crystal	symmetry	case	theory	remark	top optical phonon [cm⁻¹]	expt.
cubic Hf4Cu3SnO12	Im-3, No. 204	-	MACE-MPA-0 (machine-learned potential)	without LO-TO splitting	698	-
trigonal Al3PAs2	P3m1, No. 156	-	DFT-PBE	without LO-TO splitting	418	-
Sn2CdZnO4	P4/mmm	-	DFT-r2SCAN	without LO-TO splitting	274	-
rhombohedral antimony	-	under biaxial strain of +2.4% in the (0001) plane	DFT-PBE	without LO-TO splitting	135	unstrained Sb (rhombohedral beta-phase (grey arsenic type), R-3m): highest zone-centre phonon = 149.2 cm⁻¹ (Raman spectroscopy)
hexagonal ordered GaTe0.5Se0.5	P6_3mc, No. 186	(0001) plane strained biaxially by +3%, remaining dimensions unchanged	PET-MAD-S 1.6+D3(BJ) (machine-learned potential)	without LO-TO splitting	286	-
orthorhombic Ni2Pt3CoFe2	Pmm2, No. 25	-	MACE-MPA-0 (machine-learned potential)	without LO-TO splitting	244	-
cotunnite-type barium fluoride	-	-	DFT-r2SCAN	without LO-TO splitting	337	BaF2 (fluorite, Fm-3m): highest zone-centre phonon = 240.9 cm⁻¹ (single crystal, 300 K, Raman spectroscopy)
monoclinic Al3CuAg	Cm, No. 8	-	PET-OMAD-S (machine-learned potential)	without LO-TO splitting	337	-